{"formula": "rock-salt zirconium mononitride", "sg": "Fm-3m, #225", "case": "+4.5% (110) biaxial strain, out-of-plane dimension fixed", "xc": "vdW-DF", "remark": "without LO-TO splitting", "highest optical phonon frequency at Γ [cm⁻¹]": 403}
{"formula": "rutile hafnium dioxide", "xc": "MACE-MPA-0 (machine-learned potential)", "remark": "without LO-TO splitting", "highest optical phonon frequency at Γ [cm⁻¹]": 749, "measured": "HfO2 (P21/c): highest zone-centre phonon = 773 cm⁻¹ (Raman scattering)"}
{"formula": "AgAu2N", "sg": "P4/mmm", "xc": "PW91", "remark": "without LO-TO splitting", "highest optical phonon frequency at Γ [cm⁻¹]": 473}
{"formula": "ordered In0.5Ga0.5P", "sg": "P3m1, #156", "case": "biaxially strained by -1.2% in the (0001) plane", "xc": "PBEsol", "remark": "without LO-TO splitting", "highest optical phonon frequency at Γ [cm⁻¹]": 358, "measured": "unstrained In0.5Ga0.5P (alloy, F-43m): highest zone-centre phonon = 372 cm⁻¹ (infrared transmission)"}
{"formula": "wurtzite aluminum antimonide", "sg": "P6_3mc, #186", "case": "+2.4% (11-20) biaxial strain, out-of-plane dimension fixed", "xc": "PBE", "remark": "without LO-TO splitting", "highest optical phonon frequency at Γ [cm⁻¹]": 293, "measured": "unstrained AlSb (F-43m): highest zone-centre phonon = 319 cm⁻¹ (infrared reststrahlen reflectivity)"}
{"formula": "infinite-layer CaCoO2", "sg": "P4/mmm, #123", "xc": "MACE-MPA-0 (machine-learned potential)", "remark": "without LO-TO splitting", "highest optical phonon frequency at Γ [cm⁻¹]": 437}
{"formula": "rock-salt TiN", "sg": "Fm-3m", "case": "-0.75% uniaxial strain along [110]", "xc": "PET-OMAD-S (machine-learned potential)", "remark": "without LO-TO splitting", "highest optical phonon frequency at Γ [cm⁻¹]": 540}
{"formula": "cubic K2SiF6", "sg": "Fm-3m", "xc": "r2SCAN", "remark": "without LO-TO splitting", "highest optical phonon frequency at Γ [cm⁻¹]": 733, "measured": "highest zone-centre phonon = 722 cm⁻¹ (cubic, powder, infrared and INS)"}
{"formula": "tantalum(V) oxide", "sg": "Cmmm, #65", "case": "+2% (100) biaxial strain, out-of-plane dimension fixed", "xc": "PBE", "remark": "without LO-TO splitting", "highest optical phonon frequency at Γ [cm⁻¹]": 780}
{"formula": "ScAuCdAl", "sg": "F-43m, #216", "xc": "PET-OMat-S (machine-learned potential)", "remark": "without LO-TO splitting", "highest optical phonon frequency at Γ [cm⁻¹]": 234}
{"formula": "SbFeO3", "sg": "R3c", "xc": "PET-OMat-S (machine-learned potential)", "remark": "without LO-TO splitting", "highest optical phonon frequency at Γ [cm⁻¹]": 674}
{"formula": "ReO3-type tungstic oxide", "xc": "PBEsol", "remark": "without LO-TO splitting", "highest optical phonon frequency at Γ [cm⁻¹]": 576}
{"formula": "CrTaS4", "sg": "P-6m2, #187", "xc": "rev-vdW-DF2", "remark": "without LO-TO splitting", "highest optical phonon frequency at Γ [cm⁻¹]": 462}
{"formula": "rock-salt AgCl", "sg": "Fm-3m", "case": "+1.6% biaxial strain in the (111) plane", "xc": "MACE-MPA-0 (machine-learned potential)", "remark": "without LO-TO splitting", "highest optical phonon frequency at Γ [cm⁻¹]": 87, "measured": "unstrained AgCl (Fm-3m): highest zone-centre phonon = 119 cm⁻¹ (25 K, far-infrared reflection)"}
{"formula": "CuAu-ordered GaP0.5As0.5", "sg": "P-4m2, #115", "case": "biaxially strained by -3% in the (001) plane", "xc": "r2SCAN", "remark": "without LO-TO splitting", "highest optical phonon frequency at Γ [cm⁻¹]": 375}
{"formula": "CoCuAl2", "sg": "P4/mmm, #123", "xc": "PBEsol", "remark": "without LO-TO splitting", "highest optical phonon frequency at Γ [cm⁻¹]": 363}
{"formula": "silver aluminum oxide", "sg": "P3m1, #156", "case": "in the unit cell of AgGaO2", "xc": "LDA", "remark": "without LO-TO splitting", "highest optical phonon frequency at Γ [cm⁻¹]": 865, "measured": "unstrained AgAlO2 (3-layer polytype, R-3m): highest zone-centre phonon = 711 cm⁻¹ (powder, Raman)"}
{"formula": "fluorite calcium fluoride", "xc": "LDA", "remark": "without LO-TO splitting", "highest optical phonon frequency at Γ [cm⁻¹]": 343, "measured": "highest zone-centre phonon = 320 cm⁻¹ (fluorite, Raman spectroscopy)"}
{"formula": "PbSnO2Se", "sg": "P4/mmm, #123", "xc": "PET-OMat-S (machine-learned potential)", "remark": "without LO-TO splitting", "highest optical phonon frequency at Γ [cm⁻¹]": 531}
{"formula": "LaTaO4", "sg": "P2/c", "case": "-0.5% uniaxial strain along [001]", "xc": "PET-OMat-S (machine-learned potential)", "remark": "without LO-TO splitting", "highest optical phonon frequency at Γ [cm⁻¹]": 766, "measured": "unstrained LaTaO4 (P21/c): highest zone-centre phonon = 832 cm⁻¹ (polycrystal, 97.5% dense, infrared reflectivity fit)"}
{"formula": "bismuth oxyselenide", "sg": "I4/mmm, #139", "case": "+4.5% [001] uniaxial strain", "xc": "MACE-MPA-0+D3(BJ) (machine-learned potential)", "remark": "without LO-TO splitting", "highest optical phonon frequency at Γ [cm⁻¹]": 439}
{"formula": "Li2AuGa", "sg": "F-43m, #216", "case": "pressure: 15 GPa", "xc": "r2SCAN", "remark": "without LO-TO splitting", "highest optical phonon frequency at Γ [cm⁻¹]": 476}
{"formula": "NbSiC2", "sg": "P-4m2", "xc": "SevenNet-l3i5 (machine-learned potential)", "remark": "without LO-TO splitting", "highest optical phonon frequency at Γ [cm⁻¹]": 743}
{"formula": "Sr2MnCoO6", "sg": "P4/mmm, #123", "xc": "SevenNet-l3i5 (machine-learned potential)", "remark": "without LO-TO splitting", "highest optical phonon frequency at Γ [cm⁻¹]": 478}
{"formula": "niobium mononitride", "sg": "I4_1md, #109", "xc": "PET-OMAD-S+D3(BJ) (machine-learned potential)", "remark": "without LO-TO splitting", "highest optical phonon frequency at Γ [cm⁻¹]": 548}
{"formula": "MnCoNi6", "sg": "Pmm2, #25", "xc": "MEAM (force field)", "remark": "without LO-TO splitting", "highest optical phonon frequency at Γ [cm⁻¹]": 296}
{"formula": "δ-TiH2", "sg": "Fm-3m", "xc": "PET-OMat-S (machine-learned potential)", "remark": "without LO-TO splitting", "highest optical phonon frequency at Γ [cm⁻¹]": 1272}
{"formula": "ordered Sn0.3Ge0.3Si0.4", "sg": "Imm2, #44", "xc": "SevenNet-0 (machine-learned potential)", "remark": "without LO-TO splitting", "highest optical phonon frequency at Γ [cm⁻¹]": 390}
{"formula": "Ga3PAs2", "sg": "P3m1, #156", "case": "biaxially strained by -1.5% in the (0001) plane", "xc": "SevenNet-0 (machine-learned potential)", "remark": "without LO-TO splitting", "highest optical phonon frequency at Γ [cm⁻¹]": 344}
{"formula": "Co9Mn5", "sg": "P3m1, #156", "xc": "PET-OMat-S (machine-learned potential)", "remark": "without LO-TO splitting", "highest optical phonon frequency at Γ [cm⁻¹]": 281}
{"formula": "ZnSiN2", "sg": "R3m", "case": "+1.6% biaxial strain in the (0001) plane", "xc": "PET-MAD-S 1.6+D3(BJ) (machine-learned potential)", "remark": "without LO-TO splitting", "highest optical phonon frequency at Γ [cm⁻¹]": 1012}
{"formula": "ZrPtS2Se2", "case": "freestanding sheet, in-plane εxx = εyy = +0.75%", "xc": "r2SCAN", "remark": "without LO-TO splitting", "highest optical phonon frequency at Γ [cm⁻¹]": 366}